Cu2ZnSiSSe3 (space group No. 8) / PET-OMat-S+D3(BJ) (machine-learned potential) / shear modulus (Hill average) 30.62 GPa / Young's modulus (Hill average) 80.98 GPa / Poisson's ratio (Hill average) 0.323 / longitudinal speed of sound in a polycrystal 4.798 km/s / transverse speed of sound in a polycrystal 2.455 km/s / elastic Debye temperature 301.6 K
Fr2AgGaF6 (space group Fm-3m), +1.5% biaxial strain in the (111) plane / HSE06+BSE / binding energy of the lowest direct exciton 2.300 eV
TiNbWN3 (space group No. 8) / r²SCAN / formation energy -1.23 eV per atom
In3AlSbAs3 (space group Pmm2), at 2 GPa / HSE06 (remark: without LO-TO splitting) / highest zone-center phonon 350 cm⁻¹
Hf2S (space group P63/mmc), +2.4% biaxial strain in the (10-10) plane / mBEEF (remark: doubtful) / density of states within about 0.2 eV of the Fermi level 0.498 states/eV per atom
Ta4GaC2P (space group No. 187) / r²SCAN / density of states within about 0.2 eV of the Fermi level 0.303 states/eV per atom
ordered SrSi0.5Ge0.5O3 (space group No. 225) / r²SCAN / lowest optical phonon at the zone centre (negative if imaginary) 154.3 cm⁻¹ / mean electronic relative permittivity 3.909 / long-wavelength refractive index (mean over directions) 1.977 / birefringence (extraordinary less ordinary index) 0.000
Ba2Cu2HfSeS4 (space group No. 12) / MACE-MPA-0 (machine-learned potential) / transverse speed of sound in a polycrystal 2.145 km/s / elastic Debye temperature 247.8 K
CaMg2Bi2 (space group P-3m1), at 0.5 GPa / PBEsol / lowest optical phonon at the zone centre (negative if imaginary) 56.71 cm⁻¹ / mean lattice thermal conductivity at 300 K 4.488 W/(m K) / lattice thermal conductivity across the c axis at 300 K 4.307 W/(m K) / lattice thermal conductivity along the c axis at 300 K 4.849 W/(m K) / mean lattice thermal conductivity at 300 K with a single isotope of each element 4.508 W/(m K); vs observed: CaMg2Bi2 (P-3m1) at ambient pressure: thermal conductivity = 2.91 W/(m K) (polycrystal, 295 K, less the electrons' part, measured total less Wiedemann-Franz electronic part); CaMg2Bi2 (P-3m1) at ambient pressure: thermal conductivity = 2.9 W/(m K) (polycrystal, 302 K, less the electrons' part)
Ba2AuP (space group No. 166) / r²SCAN / electron effective mass 0.32 electron masses
ordered Mg0.75Zn0.25O (space group No. 215), at 8 GPa / PBEsol (remark: without LO-TO splitting) / highest zone-center phonon 579 cm⁻¹
Mg3Ir2RhSi3 (space group No. 189) / PET-OMAD-S (machine-learned potential) / volume 14.4 Å³ per atom
vacancy-ordered double perovskite Rb2SnCl6 (space group No. 225), +1% uniaxial deformation along [001] / r²SCAN+D3(BJ) (remark: without LO-TO splitting) / highest zone-center phonon 313 cm⁻¹; vs observed: unstrained Rb2SnCl6 (Fm-3m): highest zone-centre phonon = 318.2 cm⁻¹ (single crystal, 295 K, Raman)
SrFeGe (space group No. 129) / SevenNet-0 (machine-learned potential) (remark: not the ground state) / volume 26.7 Å³ per atom
Si2CN4 (space group Aea2), -1.2% uniaxial strain along [100] / HSE06 / lattice constant a 5.419 Å / lattice constant b 13.94 Å / lattice constant c 4.862 Å / density 2.246 g/cm³ / mean distance to the nearest neighbour 1.488 Å / shortest distance from N to its first shell of neighbours 1.199 Å; vs observed: Si2CN4 (Aea2): a = 5.44, b = 13.58, c = 4.81 Å (powder, diffraction, on the paper's own axes)
LiBaBi (space group No. 187) / GW (G0W0@PBE) / calculated band gap 0.78 eV